Task: estimate the DFT (PBE) result for rhombohedral Fe3AlO6 (#146) (-1.6% uniaxial strain along [0001]).
Answer: ⟨ε_⊥⟩ 0.414 %

Task: estimate the BLYP result for wurtzite AlP (#186).
Answer: V/N 21.5 Å³ per atom

Q: What does r2SCAN meta-GGA give for Sr2SnTiO6 (Pmm2)?
A: The E_form is -2.98 eV/atom.

Task: estimate the DFT (PBE) result for orthorhombic PdCuSn8 (#21).
Answer: average DOS within approximately ±0.2 eV of the Fermi level 0.431 states/eV per atom

Q: What does DFT (PBEsol) give for orthorhombic BaSrTi2O6 (#25) (+0.5% biaxial strain in the (100) plane)?
A: The elastic strain energy is 0.407 meV per atom and the mean in-plane stress σ_∥ (positive = tensile) is 1.303 GPa.

Q: What does DFT (PBEsol) give for monoclinic Pt3NiGe2Si2 (#6) (-1.5% biaxial strain in the (001) plane)?
A: The average DOS within approximately ±0.2 eV of the Fermi level is 0.288 states/eV per atom, the elastic strain energy is 6.082 meV per atom and the mean in-plane stress σ_∥ (positive = tensile) is -4.165 GPa.

Q: What does DFT (PBEsol) give for rhombohedral In2GaAlSe6 (#146) (remark: without LO-TO splitting)?
A: The maximum zone-center phonon frequency (no LO-TO splitting) is 268 cm-1.

Q: What does DFT (PBEsol) give for tetragonal Pb2FeNbO6 (#123) (+0.8% uniaxial strain along [001])?
A: The magnetic moment is 0.35 μ_B/atom.

Q: What does PET-OMat-S (machine-learned potential) give for rhombohedral BiMnO3 (#160) (-3% biaxial strain in the (11-20) plane)?
A: The elastic strain energy is 12.90 meV per atom and the mean in-plane stress σ_∥ (positive = tensile) is -5.320 GPa.

Q: What does PET-OMat-S (machine-learned potential) give for hexagonal BiTe (#194) (started as NiAs type) (remark: doubtful: it includes the strain energy of another functional's geometry)?
A: The E_form is -0.01 eV/atom.
As measured, BiTe (P-3m1) has a formation enthalpy of -34 kJ/mol (298 K, EMF of concentration cells).

Q: What does PET-OMat-S (machine-learned potential) give for monoclinic Sn3Si5Ge8 (#8) (Cm order with 50% unlike pairs)?
A: The bulk modulus is 59 GPa.

Task: estimate the DFT (PBEsol) result for rhombohedral Mg3Zn2O5 (#166).
Answer: V/N 9.5 Å³ per atom